Formula, Space group, Case, Functional, Remark, Result, expt.
SrPdSb, -, "(11-20)-oriented film, ≈9-Å-thick layer with the outermost Sb substituted by As, indices in the ordered crystal's lattice basis", PBEsol+DMFT, -, maximum dynamically screened moment of a d shell in the paramagnetic state 0.032 μB; maximum short-time (τ = 0) d-shell moment 0.614 μB; mass enhancement m*/m 1.005, -
TiSb2P2, Amm2, -, DFT-r2SCAN, -, density of states N(E) averaged over approximately EF ± 0.4 eV 0.442 states/eV per atom; Hill shear modulus 29.20 GPa; VRH Young's modulus 77.75 GPa; max. Γ phonon freq. (computed cell) 317.7 1/cm; polycrystalline Poisson's ratio ν (Hill average) 0.332; longitudinal acoustic velocity (polycrystalline average) 4.614 km/s, -
ZrMoN2, R-3, "neutral point defect V_Zr (site 2 of 2), 48-atom supercell", DFT (LDA), -, density of states N(E) averaged over approximately EF ± 0.4 eV 0.354 states/eV per atom, -
Ba2YZrO6, C2/m, "neutral Zr-on-Ba antisite, 30-atom cell, from the pure elements", DFT-HSE06, doubtful: it includes the strain energy of another functional's geometry, formation energy -6.15 eV, -
MoIr8, I4/mmm, -, DFT-HSE06, doubtful: it includes the strain energy of another functional's geometry, formation enthalpy -0.18 eV atom⁻¹, -
TiWPt2Si4, P4/mmm, "Nb substituting for Ti, 1 in 4", DFT-HSE06, -, energy of substitution 0.22 eV, -
ZrMoGe(001) slab, Pnma, film thickness 4.1 Å, DFT-PBEsol, -, WF 4.34 eV, -
ordered Cd0.5Zn0.5O, I-42d, -, PBEsol+D3(BJ), -, calculated energy separation between the highest filled and lowest empty states 0.021 eV, -
Ba2ZnAl7, P-4m2, "point defect K_Ba, 1 in every 8 substituted", PET-OMAD-S (machine-learned potential), -, energy of substitution 1.60 eV, -
Ga2Al, P4/mmm, "Ge substituting for Ga, 1 in 36", DFT-HSE06, -, energy of substitution 0.36 eV, -
WPd6Zn, P4/mmm, "neutral point defect V_Zn, 32-atom supercell", DFT-r2SCAN, -, average outward displacement of the defect's nearest neighbors 0.003 Å; largest displacement of a host atom 0.053 Å, -
SnGe4Si(100) slab, I-4m2, "film thickness: 8.2 Å, termination: H", MS1, -, ionization energy 4.51 eV, -
TiSi2-type RuAl2, -, -, N12-SX, -, calculated maximum bandgap in the neighbourhood of the Fermi energy 0.774 eV; calculated energy separation between the highest filled and lowest empty states 0.774 eV, "band gap 0.3 eV (polycrystal, 95% dense, Arrhenius fit of resistivity above 500 K)"
ZnTe, Pmmn, "Cd substituting for Zn (site 1 of 2), 1 in 12", DFT-PBEsol, -, unit-cell edge length a 4.313 Å; unit-cell parameter b 13.28 Å; lattice constant c 6.519 Å; mean dopant–neighbour distance over the 4 closest atoms 2.769 Å; relative change in mean atomic volume 2.023 %, -
Sc4BBrCl4(010) slab, C2/m, film thickness 5.3 Å, DFT-HSE06, -, calculated energy band gap 0.00 eV, -
Ba2AgSi, -, "(11-20)-oriented film, ≈9-Å-thick layer with the outermost Ag substituted by Zn, indices in the ordered crystal's lattice basis", DFT-PBEsol, -, density of states N(E) averaged over approximately EF ± 0.2 eV 1.023 states/eV per atom, -
Zr2TiSiO8, Pm, -, DFT-HSE06, -, D_calc 4.454 g/cm^3; avg. NN distance rNN 1.910 Å; unit-cell edge length a 4.816 Å; unit-cell parameter b 3.069 Å; lattice constant c 9.749 Å; interaxial angle β in the conventional cell 90.23 degrees, -
TlBiSSe, R3m, "point defect Pb_Tl, 1 in every 7 substituted", DFT-r2SCAN, -, unit-cell edge length a 4.204 Å; lattice constant c 22.47 Å; mean dopant–neighbour distance over the 6 closest atoms 3.116 Å; relative change in mean atomic volume -0.207 %, -
Ta10Nb3(010) slab, P-1, film thickness 5.4 Å, SG4, -, WF 3.79 eV, -
VRuRh4, P2/m, -, DFT-r2SCAN, -, Debye temperature from elastic constants 507.9 K, -
ordered Mg0.4Zn0.6S0.6Te0.4, R3m, -, MS1, -, CBM effective mass 0.22 mₑ, -
Na2Li2SrP2, R-3m, "(11-20) surface, 11.1 Å film", DFT-HSE06, -, ionization energy 3.88 eV, -
ordered YTa0.5Nb0.5N2O, Pm, -, HSE12+SOC, -, hole conductivity effective mass (directional harmonic mean) 0.872 mₑ; Hill shear modulus 75.01 GPa; VRH Young's modulus 198.3 GPa; max. Γ phonon freq. (computed cell) 909.2 1/cm; YNbN2O–YTaN2O mixing energy (Pmc21 endmembers as reference) 0.456 meV per atom; polycrystalline Poisson's ratio ν (Hill average) 0.322, -
ordered Sn0.125Ge0.125Si0.75, Pmm2, "neutral point defect V_Ge, 32-atom supercell, referenced to the pure elements", MACE-MPA-0 (machine-learned potential), -, formation energy 2.56 eV, -
Pd3AsSe(100) slab, C2/m, film thickness 15.3 Å, DFT-PBEsol, -, calculated energy band gap 0.00 eV, -
Tl6SBr4, P4/mnc, "point defect Cd_Tl (site 1 of 2), 1 in every 24 substituted", DFT-PBEsol, doubtful, net spin magnetic moment per cell 0.500 μB; largest on-site spin moment 0.107 μB, -
Zr5CoPb3, P6_3/mcm, "point defect Au_Co, 1 in every 4 substituted", DFT-r2SCAN, -, density of states N(E) averaged over approximately EF ± 0.4 eV 0.741 states/eV per atom; electron spin polarization in an energy window around EF 2.86 %; net spin magnetic moment per cell 3.391 μB; largest on-site spin moment 1.557 μB, -
ScAl2Si, I-4m2, "neutral point defect Al_Si, 36-atom supercell, referenced to the pure elements", PET-MAD-S 1.6 (machine-learned potential), -, formation energy 0.04 eV, -
ordered Mg0.25Hg0.5Zn0.25S, R3m, -, BEEF-vdW, -, calculated maximum bandgap in the neighbourhood of the Fermi energy 0.727 eV; calculated energy separation between the highest filled and lowest empty states 0.727 eV, -
PdCu2Au2, C2/m, -, EAM (force field), -, polycrystalline transverse sound velocity 1.570 km/s; Debye temperature from elastic constants 216.3 K, -
LiFe3C, Pm-3m, -, DFT-r2SCAN, doubtful, elastic stiffness constant C11 51.36 GPa; elastic stiffness constant C12 179.9 GPa; elastic stiffness constant C44 -79.16 GPa, -
ordered In0.75Ga0.25Se0.5S0.5, Cm, "neutral point defect V_In (next to 1 Ga, 1 S and 2 Se), 24-atom supercell", r²SCAN+D3(BJ), -, net spin magnetic moment per cell 1 μB; largest on-site spin moment 0.170 μB, -